When β-germanium nitride (at 15 GPa) is calculated with DFT (r2SCAN), the lowest Γ-point phonon frequency excluding acoustic modes (imaginary reported as negative) is 101.1 cm-1, the mean high-frequency relative permittivity is 4.571, the long-wavelength index of refraction (isotropic average) is 2.138 and the optical anisotropy Δn (ne − no) is 0.034. Experiment gives Ge3N4 (Fd-3m) at ambient pressure a refractive index of 2.4 (Brillouin scattering combined with laser ultrasonics).

We ran PET-OMat-S (machine-learned potential) on tetragonal CuGeP2 (I-42d) (-1% biaxial strain in the (001) plane) and found that its volume per atom is 19.0 Å3/atom.

When tetragonal C4Mo3N2Ti3 (P4mm) is calculated with hybrid DFT (HSE06), the computed band gap Eg is 0.00 eV.

We ran DFT (PBEsol) on ZnMoN2 (P63/mmc) (+0.75% biaxial strain in the (10-10) plane) and found that its lowest Γ-point phonon frequency excluding acoustic modes (imaginary reported as negative) is 61.62 cm-1.

When rhombohedral BaLaNO (R3m) is calculated with AM05, the single-crystal elastic constant C44 is 16.09 GPa.

When BaAl2C2 (P-3m1) is calculated with DFT (r2SCAN), the electronic density of states near the Fermi level (within about 0.2 eV) is 0.173 states/eV per atom.

We ran DFT (r2SCAN) on NiCu3 (Pm-3m) and found that its mass density is 9.301 g/cm³, its average nearest-neighbor distance is 2.506 Å, its unit cell dimension a is 3.544 Å and its mean Ni-site bond distance (CN = 12) is 2.506 Å.

We ran r2SCAN+SOC on trigonal CaCl6SbTl (P312) and found that its volume per atom is 32.6 Å3/atom.